Computed values

GGA-PBEsol run on tetragonal TaP (I4₁md) finished: cell volume per atom = 16 Å³/atom
HSE06 hybrid DFT run on Cs2AuCdI (P4/nmm), at 4 GPa finished: computed VBM–CBM gap = 0.0 eV
GGA-PBEsol run on monoclinic Zr₂CoNi (P2₁/m), P = 4 GPa finished: cell volume per atom = 15 Å³/atom
PET-OMAD-S (machine-learned potential) run on trigonal HgCdSTe (P3m1) finished: formation energy = -0.3 eV/atom
GGA-PBEsol run on orthorhombic Na₂GeBr₃Cl (Amm2) (remark: doubtful) finished: effective mass of electrons = 0.68 mₑ
GGA-PBEsol run on L21 MnRh₂Sn finished: cell volume per atom = 15 Å³/atom; vs measured: volume = 15.27 Å³/atom (diffraction)
GGA-PBEsol run on trigonal BaSi₂ (P3̄m1), biaxial ε∥ = -1.5%, (0001) plane finished: bulk resistivity at room temperature = 26 uOhm cm
r2SCAN meta-GGA run on rhombohedral ScAgSeTe (R3̄m), P = 1 GPa finished: volumetric strain = -1.558 %
r2SCAN meta-GGA run on orthorhombic Ti₃TaNb₂W₃Al₃ (Imm2), biaxial ε∥ = -1%, (001) plane finished: minimum optical phonon frequency ω_min at the Γ point (imaginary modes negative) = 93.18 1/cm
LAK run on hexagonal Mo₆RuAlC₄ (P6̄m2), constrained to the Ti₆RuAlC₄ lattice finished: electronic density of states near the Fermi level (within about 0.4 eV) = 0.639 states/eV per atom
SevenNet-l3i5 (machine-learned potential) run on orthorhombic SnGe₂SiO₈ (Immm) finished: B0 = 196 GPa
HSE06 hybrid DFT run on YPdSn (P-62m) finished: electronic density of states near the Fermi level (within about 0.2 eV) = 0.288 states/eV per atom
HSE06 hybrid DFT run on InBiO2 (P63/mmc), -1.2% biaxial strain in the (11-20) plane (remark: without LO-TO splitting) finished: ω_max(Γ) = 562 1/cm
DFT-LDA run on monoclinic HfO₂, P = 4 GPa finished: cell volume per atom = 11 Å³/atom; vs measured: HfO2 (P21/c) at ambient pressure: volume = 11.53 Å³/atom (diffraction)
GGA-PBEsol run on tetragonal Hf₂ZrAgN (P4/mmm) finished: cell volume per atom = 17 Å³/atom
r2SCAN meta-GGA run on orthorhombic InGa₂AlSb₄ (Amm2), biaxial ε∥ = -2%, (100) plane finished: minimum optical phonon frequency ω_min at the Γ point (imaginary modes negative) = 35.02 1/cm